Calculated properties

Calculations on tetragonal PbTiO3(100)/SnSb2Te4(0001) with r2SCAN+rVV10 with HSE06 band edges yield a hole barrier from PbTiO3 into SnSb2Te4 of -0.988 eV and an electron barrier from SnSb2Te4 into PbTiO3 of 1.65 eV. Calculations on Co2Si(001) on a LaRh2(111) substrate with r2SCAN+rVV10 yield a work of interfacial separation of 3.12 J m⁻², a shortest interatomic distance across the interface of 2.32 Å and a work function of Co2Si minus that of LaRh2 of 1.68 eV. With r2SCAN, we obtain for gallium phosphate (P6222) a V/N of 15.1 Å³ per atom. As measured, GaPO4 (P3121) has a volume of 12.60 Å³/atom (173 K, diffraction). With r2SCAN+rVV10, we obtain for 1L MoSSe (S side down) contacted by W(100) (remark: the sheet didn't stay whole) an unrelaxed W_sep of 3.16 J m⁻², an out-of-plane spacing between the 2D layer and the electrode of 2.04 Å, a work function Φ of the contact of 4.21 eV and a change in vacuum level upon adsorption of the 2D material of 0.0751 eV. With r2SCAN+rVV10 with HSE06 band edges, we obtain for a WSeS/ZrSSe van der Waals heterostructure (remark: this method failed a lab check: barrier for holes) a hole barrier from ZrSSe into WSeS of -0.397 eV. Calculations on Fe3Tc on amorphous Al2O3 with r2SCAN (remark: a learned potential made the glass) yield a vacuum work function of the electrode cleaved from the insulator of 4.18 eV and a rigid work of separation of 1.90 J m⁻². With r2SCAN+rVV10, we obtain for bilayer CoSe (remark: this method failed a lab check: work of separation) an interlayer separation energy of 0.415 J m⁻². Calculations on YSe(100) on a Cu2ZnSiS4(010) substrate with r2SCAN+rVV10 yield a shortest interatomic distance across the interface of 2.52 Å and a potential step due to the interface dipole of -0.863 eV. Calculations on β-Ga2O3/β-Al0.75In0.5Ga0.75O3 on β-Al0.75In0.5Ga0.75O3(010) with a dielectric-dependent hybrid + SOC (remark: this method failed a lab check: barrier for holes) yield a hole barrier from β-Ga2O3 into β-Al0.75In0.5Ga0.75O3 of 0.0212 eV. Calculations on MgO(100) on a Bi2GeTe4(0001) substrate with r2SCAN+rVV10 yield a work of interfacial separation of 0.318 J m⁻², a shortest interatomic distance across the interface of 3.37 Å and a potential step due to the interface dipole of -0.406 eV. With r2SCAN+rVV10 with HSE06 band edges, we obtain for MgI2 on PtSeS an electron barrier from PtSeS into MgI2 of 2.06 eV. Calculations on a film of Pd(111) on Ba2ZnSb2(010) with r2SCAN+rVV10 with HSE06 band edges (remark: this method failed a lab check: a barrier's change between two metals on one substrate) yield an electron injection barrier of 0.328 eV and a hole injection barrier of 0.287 eV. Calculations on a Fe3Ti gate on a-Al2O3 with r2SCAN (remark: a learned potential made the glass; this method failed a lab check: effective work function on HfO₂) yield an effective work function (EWF) of 4.11 eV. Calculations on Ti in contact with GaSb(110) with r2SCAN with HSE06 band edges (remark: this method failed a lab check: a barrier's change between two contacts on one III–V crystal; this method failed a lab check: a barrier's change between two nitrides or other such compounds on Si or Ge) yield an electron injection barrier of 0.246 eV and a hole injection barrier of 0.291 eV. Calculations on hexagonal MoTe2(0001)/AlF3(0001) with r2SCAN+rVV10 with HSE06 band edges yield a hole barrier from MoTe2 into AlF3 of 9.12 eV and an electron barrier from AlF3 into MoTe2 of -0.418 eV. With r2SCAN+rVV10, we obtain for Rh(001) on Ga2O3(010) (β-gallia structure) (remark: this method failed a lab check: a work of adhesion's change between two substrates) a work of separation (WoS) of 2.51 J m⁻², an adhesion work (no more than twice the surface energy of the metal) of 2.51 J m⁻² and a contact angle of 101 degrees. With r2SCAN+rVV10, we obtain for Ba2CaWO6(001) on an InP(100) substrate, fit 2 a work of interfacial separation of 1.27 J m⁻², a shortest interatomic distance across the interface of 2.10 Å and a potential step due to the interface dipole of -2.18 eV. Calculations on F-43m TiPtGe(100) on I41/amd BaCu2O2(001) with r2SCAN+rVV10 yield a work of interfacial separation of 2.15 J m⁻², a shortest interatomic distance across the interface of 1.92 Å and a potential step due to the interface dipole of 2.56 eV. With r2SCAN+rVV10, we obtain for HgI2 on WSe2 an interlayer binding energy per unit area of 11.4 meV/Å², a d_interlayer of 3.61 Å and an interface dipole barrier of 0.0385 eV. Calculations on K2HgO2(001)/GaAs(100), fit 2 with r2SCAN+rVV10 with HSE06 band edges yield a hole barrier from K2HgO2 into GaAs of -2.93 eV and an electron barrier from GaAs into K2HgO2 of -0.946 eV. Calculations on a film of NbO(100) on BiCuS2(001) with r2SCAN+rVV10 with HSE06 band edges (remark: this method failed a lab check: a barrier's change between two metals on one substrate) yield an electron injection barrier of 0.365 eV and a hole injection barrier of 0.837 eV. Calculations on BaZnOS(110) on a RbIO3(11-20) substrate with r2SCAN+rVV10 yield a work of interfacial separation of 0.797 J m⁻², a shortest interatomic distance across the interface of 1.97 Å and a potential step due to the interface dipole of 0.192 eV. With r2SCAN+rVV10, we obtain for SrSiO3(10-1) on a CuSbS2(001) substrate a work of interfacial separation of 0.541 J m⁻², a shortest interatomic distance across the interface of 1.99 Å and a potential step due to the interface dipole of -0.685 eV. Calculations on PdSi(101) on a Ti4O5(100) substrate with r2SCAN+rVV10 yield a work of interfacial separation of 2.40 J m⁻², a shortest interatomic distance across the interface of 2.50 Å and a work function of PdSi minus that of Ti4O5 of 2.06 eV. With r2SCAN+rVV10, we obtain for ScPdSb(110) on a Si(110) substrate a work of interfacial separation of 2.13 J m⁻², a shortest interatomic distance across the interface of 2.46 Å and a potential step due to the interface dipole of -0.958 eV. Calculations on P63/mmc Mg(10-10) on I41/amd GdVO4(110) with r2SCAN+rVV10 (remark: this method failed a lab check: work of separation) yield a work of interfacial separation of 0.992 J m⁻². Calculations on Fm-3m Ag(100) on Fm-3m NaF(100) with r2SCAN+rVV10 with HSE06 band edges (remark: this method failed a lab check: a barrier's change between two metals on one substrate) yield an electron injection barrier of 3.77 eV and a hole injection barrier of 5.07 eV. With r2SCAN+rVV10 with HSE06 band edges, we obtain for MgPdF6(0001)/SrGeTeO6(0001) a hole barrier from MgPdF6 into SrGeTeO6 of -0.650 eV and an electron barrier from SrGeTeO6 into MgPdF6 of -1.66 eV. With r2SCAN+rVV10, we obtain for cubic GeTe(100) on a TiO2(100) (P42/mnm) substrate a work of interfacial separation of 0.292 J m⁻², a shortest interatomic distance across the interface of 2.00 Å and a potential step due to the interface dipole of -0.864 eV. With r2SCAN+rVV10 with HSE06 band edges, we obtain for SrZnF4(001)/GaAs(110), fit 2 a hole barrier from SrZnF4 into GaAs of -4.99 eV and an electron barrier from GaAs into SrZnF4 of 1.36 eV. With r2SCAN+rVV10 with HSE06 band edges, we obtain for a film of Hf(0001) on KLaS2(10-14), fit 4 (remark: this method failed a lab check: a barrier's change between two metals on one substrate) an electron injection barrier of 0.304 eV and a hole injection barrier of 3.14 eV. Calculations on P63mc InN(10-10) on P-3m1 Sm2O2S(0001) with r2SCAN+rVV10 yield a work of interfacial separation of 1.36 J m⁻², a shortest interatomic distance across the interface of 2.21 Å and a potential step due to the interface dipole of 0.814 eV.